DFT results

NiO2 [P63mc], (0001) biaxial strain, ε_∥ = +1.5%, ε_⊥ = 0 | HSE06+D3 | computed band gap E_g: 2.50 eV
AuAg2 [Immm] | PBEsol | V/N: 16.7 Å3/atom
Zr2Ti3Al [R-3m] | r2SCAN+SOC | V/N: 19.1 Å3/atom
BaPdF6 [Fm-3m] | r2SCAN | heat of formation: -2.53 eV per atom
LiBaScP2 [I-4m2] | PBEsol | heat of formation: -1.13 eV per atom
YNi2P2 [P-3m1], in the unit cell of ScNi2P2 | r2SCAN | average nearest-neighbor distance: 2.256 Å | average Y-site bond length (6 nearest neighbors): 2.717 Å
ordered Cd0.75Zn0.25S0.75Te0.25 [R3m] | HSE06 | length of lattice vector a: 8.367 Å | unit-cell parameter c: 10.38 Å | D_calc: 4.960 g/cm^3 | average nearest-neighbor distance: 2.483 Å
HfTi2SiC4 [P3m1], (0001) biaxial strain, ε_∥ = +1.6%, ε_⊥ = 0 | PBEsol | frequency of the lowest Γ-point optical mode (negative values denote imaginary frequencies): 79.17 cm^-1
TaPt [Cmcm] | r2SCAN | electronic DOS in a window of about ±0.2 eV centered on the Fermi energy: 0.761 states/eV per atom | mean carrier speed at the Fermi energy: 3.550 10⁵ m/s
Cu2ZrTe3 [C2/m], at 4 GPa | PBEsol | V/N: 22.4 Å3/atom
ordered ZnSe0.6Te0.4 [R3m] | HSEsol+SOC | computed band gap E_g: 1.11 eV
ScAgIn [Amm2] | PBEsol | polycrystalline shear wave velocity: 2.365 km s⁻¹ | Θ_D (elastic): 288.6 K
InPS3Se [P1] | r2SCAN (remark: without LO-TO splitting) | highest optical phonon frequency at Γ: 543 cm^-1
SrMgAgAl2 [Imm2] | SevenNet-l3i5 (machine-learned potential) | V/N: 23.5 Å3/atom
PdTe5 [P2/m], +1.8% [100]/[010] shear strain | BEEF-vdW | electronic DOS in a window of about ±0.2 eV centered on the Fermi energy: 0.445 states/eV per atom | energy difference ΔE with respect to the unstrained lattice: 0.532 meV/atom | shearing stress: 0.319 GPa
Fe2CoPt2Ni [P4mm] | LDA | net magnetization: 1.46 μB per atom
Ba2IrO4 [I4/mmm], -0.5% uniaxial strain along [110] | r2SCAN | average strain perpendicular to the loading direction: 0.158 %
InScGaAl2N5 [Cm] | PBEsol | V/N: 12.3 Å3/atom
CsNaMg2As2 [P4mm] | PBEsol | frequency of the lowest Γ-point optical mode (negative values denote imaginary frequencies): 61.58 cm^-1
CrCoGe [P63/mmc] | PBEsol | net magnetization: 0.73 μB per atom
Ge2Nb2O7 [C2/m] | GW (G₀W₀@r2SCAN) | computed band gap E_g: 2.70 eV
BaP3 [C2/m] | AM05 | V/N: 24.4 Å3/atom
Gd2MnNi2 [Immm] | PBEsol | frequency of the lowest Γ-point optical mode (negative values denote imaginary frequencies): 104.5 cm^-1
C15 MgZn2 [Fd-3m] | optB86b-vdW | V/N: 16.3 Å3/atom; vs expt.: MgZn2 (P63/mmc): volume = 16.23 Å³/atom (diffraction)